GGA-PBEsol predicts that tetragonal GaSb2O4Br (space group P4/mmm) has a heat of formation of -1.36 eV/atom. WC gives monoclinic InB3As2SbP (space group Pm) (remark: doubtful: it includes the strain energy of another functional's geometry) a heat of formation of 0.30 eV/atom. r2SCAN meta-GGA gives B2 PtAl (space group Pm-3m) a heat of formation of -0.99 eV/atom. In experiments on PtAl (P213), the formation enthalpy is -199.9 kJ/mol (quoted from the de Boer and Pretorius compilations). r2SCAN meta-GGA gives tetragonal MgTaIr2 (space group P4/mmm) a heat of formation of -0.61 eV/atom.